Benchmark for C28H26N4S4 (P-1)

Volume. Calculations give 10.15 Å³/atom with r²SCAN+D3(BJ), 10.02 Å³/atom with r²SCAN+rVV10 and 9.286 Å³/atom with LDA. Experiment gives 10.55 Å³/atom (133 K, diffraction).